DFT results

Compound  Symmetry  System  lab value  Method  Remark  Result
Li8S3O  Pm-3m  -  -  RPBE  -  hole effective mass (harmonic mean over directions) 0.835 m_e
thortveitite-type Y2Si2O7  -  +0.75% equibiaxial strain in (100)  -  HSE06@PBE  -  calculated VBM–CBM gap 6.68 eV
YLaAl2O6  P-3m1  -  -  DFT (r2SCAN)  -  heat of formation -3.47 eV per atom
MgS  Fm-3m  at the lattice parameters of MgSe  unstrained MgS (Fm-3m): bulk modulus = 78.9 GPa  PET-OMat-S (machine-learned potential)  -  compression modulus 38 GPa
Ta5NbV2C8  P2/m  +1.5% uniaxial strain along [100]  -  DFT (PBE)  -  near-Fermi-level density of states (DOS, window half-width ≈ 0.4 eV) 0.398 states/eV per atom; ΔE vs. the undeformed cell 3.724 meV/atom; σ_uniaxial (tensile > 0) 7.406 GPa
NbMoSe3Te  P3m1  +1.6% equibiaxial strain in (0001)  -  DFT (r2SCAN)  -  calculated VBM–CBM gap 0.00 eV
TiVO4  Cmmm  +1.5% equibiaxial strain in (100)  -  DFT (PBE)  -  first-shell O bond distance (max.) 2.060 angstrom; out-of-plane strain normal to (100) -0.534 %
La2AlLuO6  Pm  +1.6% biaxial strain in the (001) plane, other dimensions held  -  DFT (PBE)  -  half-trace of the in-plane stress tensor (compression negative) 3.897 GPa
Hg5SSe3Te  Imm2  -  -  PET-OMat-S (machine-learned potential)  -  compression modulus 40 GPa
Pb2ZrSnO6  Pmm2  -  -  optB88-vdW  -  conduction-band effective mass 0.47 m_e
YSeH  P-6m2  +1% equibiaxial strain in (0001)  -  revPBE  -  cell volume per atom 17.2 Å³ per atom
LuFe4Al8  I4/mmm  -  ordered moment = 1.3 μB (for Fe)  DFT (PBE)  -  highest spin magnetic moment among all atomic sites 1.430 μB
rhombohedral WS2  -  +2% [0001] uniaxial strain, lateral dimensions fixed  unstrained WS2 (3R, R3m): optical gap = 2.07 eV  HSE06@PBE  -  calculated VBM–CBM gap 1.46 eV
Sc3C2F  P-3m1  -  -  WC  -  conduction-band effective mass 0.29 m_e
NbTe2  -  two-dimensional (2D) nanosheet  -  r2SCAN+rVV10  -  near-Fermi-level density of states (DOS, window half-width ≈ 0.2 eV) 0.981 states/eV per atom
GaInAsSb  Pmm2  -  -  DFT (PBEsol)  -  cell volume per atom 28.4 Å³ per atom
cubic perovskite GeTiO3  -  -  -  DFT (PBEsol)  doubtful  conduction-band effective mass 0.27 m_e
Sc3LaO6  R3  -  -  MACE-MPA-0 (machine-learned potential)  -  heat of formation -3.63 eV per atom
FeRhPdSn  F-43m  at a pressure of 15 GPa  -  LAK  -  calculated VBM–CBM gap 0.00 eV
GaAlAs2  Cm  -  -  DFT (r2SCAN)  -  conduction-band effective mass 0.11 m_e
Ni2Cu3  C2/m  -  -  DFT (PBE)  -  length of lattice vector a 7.966 angstrom; b-axis lattice constant 3.595 angstrom; unit-cell edge length c 5.642 angstrom; density ρ 8.892 g/cm³; avg. NN distance rNN 2.518 angstrom; conventional unit cell angle β 134.6 °
PdTe2  P-3m1  -  volume = 23.90 Å³/atom (113 K, diffraction)  RPBE  -  cell volume per atom 26.3 Å³ per atom
Ca4BiI5  I4/mmm  -  -  HSE06@PBE  -  calculated VBM–CBM gap 2.55 eV
RuCo5  P2/m  -0.5% axial strain in the [010] direction  -  SevenNet-0 (machine-learned potential)  -  cell volume per atom 11.3 Å³ per atom